Calculated properties

## Ta5AgIn4 [P4/mmm]
HSE06 hybrid DFT results
remark: doubtful: it includes the strain energy of another functional's geometry
E<sub>form</sub>: 0.19 eV atom⁻¹

## Nb<sub>2</sub>Ni [Cmmm], atomic ordering with Cmmm symmetry
RPA@r2SCAN results
E<sub>form</sub>: -0.01 eV atom⁻¹

## C<sub>4</sub>ScZr [P6/mmm]
HSE06 hybrid DFT results
E<sub>form</sub>: 0.64 eV atom⁻¹

## Ba<sub>6</sub>CdIn<sub>3</sub>Zn<sub>2</sub> [Immm]
DFT (PBEsol) results
E<sub>form</sub>: -0.31 eV atom⁻¹

## W3Ru2Ni [P4/mmm]
DFT (PBEsol) results
E<sub>form</sub>: 0.07 eV atom⁻¹

## As<sub>2</sub>Fe<sub>3</sub>O<sub>8</sub> [P-1]
r2SCAN+rVV10 results
remark: doubtful: it includes the strain energy of another functional's geometry
E<sub>form</sub>: -1.38 eV atom⁻¹

## chalcopyrite BeN<sub>2</sub>Si [I-42d]
r2SCAN meta-GGA results
E<sub>form</sub>: -1.44 eV atom⁻¹

## La<sub>2</sub>O<sub>6</sub>PtZn [C2/m]
HSE06 hybrid DFT results
E<sub>form</sub>: -2.34 eV atom⁻¹

## D022 VPt3 [I4/mmm], spins ferromagnetic
TM results
remark: doubtful: it includes the strain energy of another functional's geometry
E<sub>form</sub>: -0.46 eV atom⁻¹
lab value: VPt3 (I4/mmm): formation enthalpy = -110 kJ/mol (direct synthesis calorimetry at 1473 K)

## HfIrCuIn [F-43m]
SCAN results
remark: doubtful: it includes the strain energy of another functional's geometry
E<sub>form</sub>: -0.53 eV atom⁻¹

## C<sub>14</sub>H<sub>10</sub>N<sub>2</sub> [P2<sub>1</sub>/c]
r2SCAN+D3(BJ)-ATM results
E<sub>form</sub>: -0.05 eV atom⁻¹

## VNiCl4I2 [C2/m]
rVV10 results
E<sub>form</sub>: -0.96 eV atom⁻¹

## ordered TiTa<sub>1.5</sub>Nb<sub>1.5</sub> [Immm]
DFT-LDA results
remark: doubtful: it includes the strain energy of another functional's geometry
E<sub>form</sub>: 0.05 eV atom⁻¹

## B<sub>3</sub>Fe<sub>2</sub>Ir [R32]
RPA@r2SCAN results
E<sub>form</sub>: -0.10 eV atom⁻¹

## LiCe2OsO6 [P21/c]
SevenNet-0 (machine-learned potential) results
E<sub>form</sub>: -2.50 eV atom⁻¹

## Ir<sub>5</sub>MnTi<sub>2</sub> [Amm2]
DFT (PBEsol) results
E<sub>form</sub>: -0.61 eV atom⁻¹

## Cl<sub>6</sub>CsIrLi [P312]
r2SCAN meta-GGA results
E<sub>form</sub>: -1.33 eV atom⁻¹

## ordered Sr<sub>0.5</sub>Ca<sub>0.5</sub>Si<sub>0.75</sub>Ge<sub>0.25</sub>N [Pm]
r2SCAN meta-GGA results
remark: doubtful: it includes the strain energy of another functional's geometry
E<sub>form</sub>: -0.83 eV atom⁻¹

## Br<sub>6</sub>HgTa<sub>2</sub> [C2/m]
SevenNet-l3i5 (machine-learned potential) results
remark: doubtful: it includes the strain energy of another functional's geometry
E<sub>form</sub>: -0.75 eV atom⁻¹

## Ca2Ni3PdGe2P2 [C2]
r2SCAN meta-GGA results
E<sub>form</sub>: -0.76 eV atom⁻¹

## HfN<sub>2</sub>VZr [Cm]
SOGGA results
E<sub>form</sub>: -1.56 eV atom⁻¹

## Cd<sub>2</sub>MgTe<sub>3</sub> [Cm], atomic ordering with Cm symmetry
PET-OMat-S (machine-learned potential) results
E<sub>form</sub>: -0.60 eV atom⁻¹

## Mn<sub>2</sub>Pu [P6<sub>3</sub>/mmc]
DFT (PBEsol) results
remark: doubtful: the run may have ended in a false, metastable or unconverged electronic or spin state
E<sub>form</sub>: 0.15 eV atom⁻¹

## ordered Ta<sub>0.5</sub>Nb<sub>0.5</sub>Pd<sub>3</sub> [P-6m2]
r2SCAN+rVV10 results
E<sub>form</sub>: -0.44 eV atom⁻¹

## Mg<sub>2</sub>O<sub>8</sub>Ta<sub>3</sub> [C2/m]
r2SCAN meta-GGA results
E<sub>form</sub>: -2.81 eV atom⁻¹

## KLuTe<sub>4</sub> [P4/nbm]
DFT (PBEsol) results
E<sub>form</sub>: -0.87 eV atom⁻¹

## Co<sub>6</sub>Ge<sub>6</sub>Zr [P6/mmm]
r2SCAN meta-GGA results
E<sub>form</sub>: -0.20 eV atom⁻¹

## stishovite (O<sub>2</sub>Si) [P4<sub>2</sub>/mnm]
DFT-LDA results
E<sub>form</sub>: -3.15 eV atom⁻¹
lab value: formation enthalpy = -874.4 kJ/mol (stishovite, 298 K)

## TaIr7 [Fm-3m]
DFT (PBEsol) results
E<sub>form</sub>: -0.29 eV atom⁻¹

## ordered Mg<sub>0.5</sub>Zn<sub>0.5</sub>O [Pm]
DFT (PBEsol) results
E<sub>form</sub>: -2.10 eV atom⁻¹

## VWO4 [Pmn21]
TM results
remark: doubtful: it includes the strain energy of another functional's geometry
E<sub>form</sub>: -2.04 eV atom⁻¹

## ordered Ba<sub>0.25</sub>Ca<sub>0.75</sub>S [P4/mmm]
r2SCAN meta-GGA results
E<sub>form</sub>: -2.37 eV atom⁻¹